We ran DFT (r2SCAN) on orthorhombic In3CuLa4 in Pmm2, No. 25 (+0.5% uniaxial strain along [010]) and found that its volume is 31.1 A^3/atom.
When hexagonal CuPt5 in P-62m, No. 189 is calculated with PET-OMat-S (machine-learned potential), the volume is 15.2 A^3/atom.
When pyrochlore Ti2Lu2O7 in Fd-3m, No. 227 (at 3 GPa) is calculated with DFT (PBEsol), the volume is 11.1 A^3/atom.
We ran SevenNet-0 (machine-learned potential) on cubic PbPdYLi in F-43m, No. 216 and found that its volume is 20.1 A^3/atom.
We ran DFT (PBEsol) on tetragonal TaMgN2 in I41/amd, No. 141 and found that its volume is 10.1 A^3/atom.
We ran MS0 on CuPt-ordered Ga2PAs and found that its volume is 21.6 A^3/atom.
When rhombohedral Cd4SSeTe2 in R3m, No. 160 is calculated with rev-vdW-DF2, the volume is 32.0 A^3/atom.
We ran DFT (r2SCAN) on tetragonal Ba2H2AtCl in P4mm, No. 99 and found that its volume is 28.5 A^3/atom.
When hexagonal Ga5AgSc3 in P-62m, No. 189 is calculated with hybrid DFT (HSE06), the volume is 18.0 A^3/atom.
When tetragonal GeSi3 in P-4m2, No. 115 (at 1.5 GPa) is calculated with DFT (PBEsol), the volume is 20.4 A^3/atom.
We ran PET-OMAD-S+D3(BJ) (machine-learned potential) on tetragonal SnZnNa2S4 in I-42m, No. 121 and found that its volume is 23.6 A^3/atom.
We ran WC on SrYPb4 in I-4m2 and found that its volume is 32.3 A^3/atom.
When hexagonal ZnPbSSe in P63mc, No. 186 (at 1 GPa) is calculated with SCAN+rVV10, the volume is 24.6 A^3/atom.
We ran DFT (PBEsol) on hexagonal PtLaP in P-6m2, No. 187 and found that its volume is 20.6 A^3/atom.
We ran r²SCAN+rVV10 on MoW3S8 in P-6m2 and found that its volume is 19.8 A^3/atom.
In experiments on unstrained ZnGeP2 (I-42d), the volume is 20.05 Å³/atom (diffraction). When chalcopyrite-type ZnGeP2 (+3.6% biaxial strain in the (001) plane) is calculated with DFT (PBEsol), the volume is 20.4 A^3/atom.
We ran HISS on HgZnTe2 in I-42d (at 1.5 GPa) and found that its volume is 30.4 A^3/atom.
Experiment gives V3Si (Pm-3n) a volume of 13.03 Å³/atom (diffraction). When cubic V3Si is calculated with AM05, the volume is 12.6 A^3/atom.
We ran PET-MAD-S 1.6+D3(BJ) (machine-learned potential) on rhombohedral ZnMg3O4 in R-3m, No. 166 (-1.6% uniaxial strain along [1-100]) and found that its volume is 9.2 A^3/atom.
When rhombohedral CoV3Hf2 in R-3m, No. 166 (+2% uniaxial strain along [11-20]) is calculated with DFT (PBEsol), the volume is 15.2 A^3/atom.
When rhombohedral Ca3SeO6 in R-3, No. 148 is calculated with DFT (r2SCAN), the volume is 12.2 A^3/atom.
When tetragonal Al4GaP2As3 in I-4m2, No. 119 is calculated with rev-vdW-DF2, the volume is 22.2 A^3/atom.
When rhombohedral Sn3Si5 in R3m, No. 160 (at 2 GPa) is calculated with MACE-MPA-0 (machine-learned potential), the volume is 25.0 A^3/atom.
When rhombohedral NiMo3Ta2 in R-3m, No. 166 is calculated with DFT (PBEsol), the volume is 15.5 A^3/atom.